Computed values

Compound	Symmetry	System	Method	Remark	Result	measured
K₂PtAs₂	Cmcm, no. 63	-	r2SCAN+rVV10	-	lowest Γ-point optical vibrational wavenumber 35 cm-1; frequency of the highest optical mode at the Γ point (LO–TO splitting included) 299 cm-1	-
MgGeP2	P-4m2	-	r2SCAN with independent particles and r2SCAN's gap, where absorption reaches 1 per μm	by direct transitions alone, 0.30 eV above the indirect gap	optical absorption edge taken at α = 1 μm⁻¹ 0.87 eV	-
ScRhPdSn₂	P3m1, no. 156	-	r2SCAN	-	volume per atom 19.7 Å³/atom	-
AlOCl	Pca2₁, no. 29	-	r2SCAN+D4	-	magnetic moment 0.00 μ_B/atom	-
Ra₂SrCl₆	Immm, no. 71	-	r2SCAN+rVV10	-	calculated density 4.27 g/cm3; energy above the lowest-energy combination of other phases 28 meV per atom; cohesive energy 4.39 eV atom⁻¹	-
ZnW₂O₅Cl₄	I4̄m2, no. 119	-	r2SCAN+D4	-	smallest principal effective mass of holes 2.63 m0; hole effective mass in the heaviest direction 27.04 m0; VB1–VB2 splitting at the VBM 0.00 eV; mean in-plane effective mass of electrons me* 0.19 m0	-
KCuZnS2	I-4m2	-	r2SCAN+rVV10 with independent particles and HSE06's gap	-	high-frequency dielectric constant ε∞ in the independent-particle approximation 5.08; difference in optical absorption threshold between polarizations 0.28 eV; theoretical maximum solar cell efficiency for a film 500 nm thick 8.8 %; optical absorption coefficient α at 589 nm 0.00 per μm	-
Ba2ThS6	P42/nmc	-	HSE06	-	calculated minimum vertical gap between the valence and conduction bands 2.33 eV	band gap 2.46 eV (optical measurement)
LiCdF₃	R3c, no. 161	-	r2SCAN	-	E_f -2.72 eV atom⁻¹	-
LiZnGe	P6̄m2, no. 187	-	r2SCAN	-	calculated density 5.00 g/cm3; energy above the lowest-energy combination of other phases -9 meV per atom; cohesive energy 2.58 eV atom⁻¹; electronic density of states at the Fermi level N(EF) 0.17 per eV per atom	-
Ba₆CdSn₃Nb₂O₁₈	I4/m, no. 87	carriers: holes	HSE06	or more	largest principal hole effective mass (HSE06) 50 m0	-
Sr₃In₂P₄	Pnnm, no. 58	-	r2SCAN, of the electrons alone, at long wavelengths	-	n 2.900; optical birefringence 0.187	-